DFT results

According to PBE+D3(BJ), NaCl-type NaBr (remark: without LO-TO splitting) has a maximum zone-center phonon frequency (no LO-TO splitting) of 146 cm^-1. Measurements on NaBr (Fm-3m) find a highest zone-centre phonon of 135 cm⁻¹ (film, far-infrared transmission).
According to PET-OMat-S (machine-learned potential), macedonite (TiPbO₃) (-1.5% equibiaxial strain in (001)) (remark: doubtful: it relaxed to a cell whose proportions differ from the given one's by over 8%) has a mean atomic volume of 14.0 Å³ per atom. When unstrained TiPbO3 (P4mm) is measured, the volume is 12.62 Å³/atom (298 K, diffraction).
According to DFT-PBEsol, BaTiO3 (space group Amm2) (+1.5% biaxial strain in the (010) plane) (remark: doubtful) has an orientationally averaged effective hole mass (harmonic average) of 1.221 mₑ.
According to SCAN, VTaO₅ (space group P2₁/m) ([100], [010] shear strain component = +6.75%) (remark: doubtful) has an orientationally averaged effective hole mass (harmonic average) of 2.511 mₑ.
At the SevenNet-l3i5 (machine-learned potential) level, CoFe (space group P-6m2) (-1.5% biaxial strain in the (0001) plane, other dimensions held) shows a strain energy Es of 10.35 meV atom⁻¹ and a mean biaxial stress (tension positive) of -11.24 GPa.
At the DFT-PBEsol level, NbHf₃N₄ (space group C2/m) (+2.4% equibiaxial strain in (010)) shows a mean atomic volume of 11.5 Å³ per atom.
According to DFT-PBEsol, PbCl2-type BaBr₂ (at 8 GPa) (remark: without LO-TO splitting) has a maximum zone-center phonon frequency (no LO-TO splitting) of 179 cm^-1.
At the revTPSS level, VIrSr₂O₆ (space group I4/m) (remark: doubtful: the gap is so narrow that the bands may be inverted) shows an orientationally averaged effective hole mass (harmonic average) of 1.756 mₑ.
According to DFT-PBE, HfSiO₄ (space group Cmmm) (-1.2% equibiaxial strain in (100)) has a total (electronic + ionic) dielectric constant of 21.4. When unstrained HfSiO4 (amorphous) is measured, the static permittivity is 11.
At the DFT (LDA) level, Zn₃Hf (space group Pm3̄m) (remark: without LO-TO splitting) shows a maximum zone-center phonon frequency (no LO-TO splitting) of 212 cm^-1.
According to DFT (LDA), Bi₂O₃ (space group R3̄c) has a heat of formation of -1.21 eV/atom. As measured, Bi2O3 (P21/c) has a formation enthalpy of -573.9 kJ/mol.
At the vdW-DF-cx level, ordered Sn₀.₅Ge₀.₅O₂ (space group Pmn2₁) (-1% equibiaxial strain in (010)) shows an effective mass of electrons of 0.20 mₑ.
According to HSEsol, Cd4MnTe5 (space group Imm2) has a magnetization M of 0.50 μ_B/atom.
At the DFT-PBEsol level, B₃V₃N₈ (space group P6̄) (-4.5% [11̄00] uniaxial strain) shows a calculated bandgap of 0.00 eV.
At the DFT-PBEsol level, Na5LiSe6 (space group P-62m) (at 6 GPa) (remark: doubtful: the k-mesh, or the interpolation on it, may be too coarse) shows a mean density of states in a window of roughly ±0.4 eV centred on EF of 0.309 states/eV per atom.
According to DFT-PBEsol, Nb2TiWO8 (space group Cm) (+1.5% uniaxial strain along [001]) has a mean atomic volume of 12.5 Å³ per atom.